Calculations on LaCuC₂ (Cmcm, #63) with GGA-PBEsol yield a formation energy per atom of 0.03 eV atom⁻¹.
Calculations on Ca3MgPNI2 (Pm) with PET-MAD-S 1.6+D3(BJ) (machine-learned potential) yield a formation energy per atom of -1.48 eV atom⁻¹.
With PET-OMAD-S (machine-learned potential), we obtain for In₃GaAs₂Bi₂ (Pmm2, #25) a formation energy per atom of -0.04 eV atom⁻¹.
With PBEsol+D3(BJ), we obtain for K₃Au₂Br (P4/mmm, #123) (remark: doubtful: it includes the strain energy of another functional's geometry) a formation energy per atom of -0.69 eV atom⁻¹.
Calculations on Rb3LuCl6 (R-3) with MS1 yield a formation energy per atom of -2.25 eV atom⁻¹.
Calculations on Ti₄CuGaC₂ (P6̄m2, #187) with HSE06 (remark: doubtful: it includes the strain energy of another functional's geometry) yield a formation energy per atom of -0.69 eV atom⁻¹.
With GGA-PBEsol, we obtain for HfPt2Si2 (I4/mmm) a formation energy per atom of -0.78 eV atom⁻¹.
With LDA, we obtain for Sr₂IrZnC (P4/mmm, #123) (remark: doubtful: it includes the strain energy of another functional's geometry) a formation energy per atom of -0.13 eV atom⁻¹.
Calculations on SrGe₂Br₅Cl (Cm, #8) with PET-OMAD-S (machine-learned potential) yield a formation energy per atom of -1.22 eV atom⁻¹.
With MACE-MPA-0 (machine-learned potential), we obtain for ZrIn₂ (Fddd, #70) a formation energy per atom of -0.15 eV atom⁻¹. In the lab, ZrIn2 (I41/amd) shows a formation enthalpy of -114.6 kJ/mol (298 K, drop solution calorimetry in liquid aluminium).
Calculations on Sn5Si3 (Cm) with optB88-vdW (remark: doubtful: it includes the strain energy of another functional's geometry) yield a formation energy per atom of 0.15 eV atom⁻¹.
With r²SCAN, we obtain for Nb4ZnSnC2 (P-6m2) a formation energy per atom of -0.47 eV atom⁻¹.
Calculations on B₃N₂As (P3m1, #156) with SCAN (remark: doubtful: it includes the strain energy of another functional's geometry) yield a formation energy per atom of -0.23 eV atom⁻¹.
Calculations on IrRuCu₂Al₄ (Cmm2, #35) with r²SCAN yield a formation energy per atom of -0.64 eV atom⁻¹.
With GGA-PBEsol, we obtain for CaTa₂O₆ (P3̄1m, #162) a formation energy per atom of -3.07 eV atom⁻¹.
With r²SCAN+D3(BJ), we obtain for MgCd₄Hg₃S₈ (P3m1, #156) a formation energy per atom of -0.74 eV atom⁻¹.